## Cr4S3OBr4, free-standing 2D crystal, under an in-plane biaxial strain of +1%
PET-OMat-S (machine-learned potential) results
energy difference ΔE with respect to the unstrained lattice: 1.721 meV/atom
average in-plane stress (tensile positive): 0.983 N/m

## zinc-blende ScN (F-43m, no. 216)
GGA-PBEsol results
remark: without LO-TO splitting
top zone-centre optical mode: 502 cm-1
experimental value: ScN (Fm-3m): highest zone-centre phonon = 340.7 cm⁻¹ (film, spectroscopic ellipsometry)

## GeCrTe3, free-standing 2D crystal, under an in-plane biaxial strain of +0.8%
DFT-LDA results
electron affinity χ: 4.94 eV

## ZrPtS4 (P2/m, no. 10)
PBE+D3(BJ) results
calculated band gap: 0.55 eV